Formula, Space group, System, Method, Remark, Result, observed
Al2InMgSr, Imm2, -, MS0, doubtful: it includes the strain energy of another functional's geometry, E_form -0.3 eV/atom, -
ordered KCd0.5Zn0.5F3, Fm-3m, -, DFT-PBEsol, -, Hill-averaged Poisson ratio 0.335; isotropic aggregate V_P 5.066 km s⁻¹; transverse acoustic velocity v_T in polycrystalline form 2.522 km s⁻¹; θ_D from elastic constants 341.9 K, -
PdNb2Ti3, P4/mmm, -, DFT-r2SCAN, -, ρλ product along [001] 21.53 10⁻¹⁶ Ω m², -
TiVSeTe3, P3m1, -, SOGGA, -, magnetic moment per atom 0.1 μB per atom, -
ordered In0.25Ga0.75P0.5As0.5, P3m1, -, DFT-PBEsol, -, average volume per atom 23 Å³/atom, -
Pt3BaSi2, P6/mmm, -, DFT-PBEsol, -, electronic density of states near the Fermi level (within about 0.2 eV) 0.559 states/eV per atom; modulus of rigidity (Hill average) 27.69 GPa; aggregate Young's modulus Y (VRH) 78.02 GPa; second-order elastic constant C11 143.7 GPa; second-order elastic constant C12 126.0 GPa; second-order elastic constant C13 141.5 GPa, -
Al2NiCo5, I4/mmm, -, DFT-HSE06, -, E_form -0.4 eV/atom, -
PtTe2, P-3m1, "-2.4% biaxial strain in the (0001) plane, other dimensions held", DFT-PBEsol, without LO-TO splitting, highest-frequency Γ mode without LO–TO splitting 181 cm^-1, -
Ti3WSi3Ge, Pm, -, DFT-PBEsol, -, average volume per atom 15 Å³/atom, -
wolframite nickel tungstate, -, +2% isotropic strain within the (001) plane, PBEsol+U, not the ground state, largest atomic spin magnetic moment 1.781 Bohr magnetons, "NiWO4 (P2/c): ordered moment = 2.25 μB (for Ni, by neutron diffraction, on a single crystal)"
hexagonal lithium peroxide, P6_3/mmc, -1% isotropic strain within the (11-20) plane, WC, -, calculated lowest direct bandgap 2.206 eV, "unstrained LiO (P63/mmc): optical gap = 3.0 eV (powder, 295 K, UV/Vis diffuse reflectance)"
Ag2RuZr, P4/mmm, -, vdW-DF-cx, -, electronic density of states near the Fermi level (within about 0.2 eV) 0.155 states/eV per atom, -
WY6O12, R-3, -, PET-MAD-S 1.6 (machine-learned potential), -, highest Γ-point phonon frequency of the simulation cell 784.1 cm^-1, -
lanthanum orthoantimonate, I4_1/a, -, r²SCAN+D3(BJ)-ATM, -, average volume per atom 14 Å³/atom, -
AlCdSbSe, R3m, lattice fixed to that of CdAlSbS, DFT-r2SCAN, -, frequency of the lowest Γ-point optical mode (negative values denote imaginary frequencies) 38.71 cm^-1, -
BiCoS, Pmn2_1, +1.5% isotropic strain within the (010) plane, r²SCAN-L, -, average volume per atom 19 Å³/atom, -
Co2Mo, Immm, +1% isotropic strain within the (001) plane, PET-OMat-S (machine-learned potential), -, frequency of the lowest Γ-point optical mode (negative values denote imaginary frequencies) 128.0 cm^-1, -
PdPt, R-3m, -, PET-OMat-S (machine-learned potential), -, average volume per atom 15 Å³/atom, -
Ta2MoSe4Te2, P3m1, -1.2% uniaxial strain along [11-20], DFT-HSE06, -, calculated VBM–CBM gap 0.0 eV, -
Zn2AuPtSr2Si4, C222, -, DFT-PBEsol, -, isotropic aggregate V_P 4.755 km s⁻¹; transverse acoustic velocity v_T in polycrystalline form 2.692 km s⁻¹; θ_D from elastic constants 337.9 K, -
RhHfLiGe, F-43m, -, WC, without LO-TO splitting, highest-frequency Γ mode without LO–TO splitting 411 cm^-1, -
Zn3Be2S3Se2, R3m, -, PET-OMat-S (machine-learned potential), -, frequency of the lowest Γ-point optical mode (negative values denote imaginary frequencies) 47.18 cm^-1; average lattice thermal conductivity at room temperature 13.63 W m⁻¹ K⁻¹; lattice thermal conductivity perpendicular to the c axis at room temperature 15.67 W m⁻¹ K⁻¹; c-axis κ_lat at room temperature 9.565 W m⁻¹ K⁻¹; average κ_L at room temperature (isotopically pure) 14.58 W m⁻¹ K⁻¹, -
InAgAuCu, I-4m2, lattice fixed to that of PdAuAgIn, HISS, -, frequency of the lowest Γ-point optical mode (negative values denote imaginary frequencies) 88.47 cm^-1, -
Ti2MoAl5, I4/mmm, -, DFT-r2SCAN, -, crystal density 4.400 g/cm^3; avg. NN distance r_NN 2.751 angstrom; unit-cell edge length a 3.890 angstrom; c lattice constant 16.29 angstrom; Mo-site bond length averaged over the 12 nearest neighbours 2.792 angstrom, -
ordered Zn1.5Cd0.5OS, C2, +2% isotropic strain within the (001) plane, vdW-DF-cx, -, calculated lowest direct bandgap 0.793 eV, -
ordered Cd0.75Zn0.25S, P-43m, 1.5 GPa, B3LYP, -, calculated lowest direct bandgap 2.694 eV, -
Y2CF2, P-3m1, -, DFT-PBEsol, without LO-TO splitting, highest-frequency Γ mode without LO–TO splitting 546 cm^-1, -
ordered GeS1.5Te0.5, Pm, -, BEEF-vdW, -, electronic density of states near the Fermi level (within about 0.2 eV) 0.281 states/eV per atom, -
MgCuF4, P21/c, -, HISS, -, largest atomic spin magnetic moment 0.865 Bohr magnetons, -
Mg3SSe2, Immm, "+2% biaxial strain in (001), no Poisson relaxation", r²SCAN+rVV10, -, calculated lowest direct bandgap 2.674 eV, -
ZnPbRb2F6, Fm-3m, 5 GPa, DFT-PBEsol, without LO-TO splitting, highest-frequency Γ mode without LO–TO splitting 533 cm^-1, -
AlZnCo3Ca, P2/m, -, DFT-PBEsol, without LO-TO splitting, highest-frequency Γ mode without LO–TO splitting 382 cm^-1, -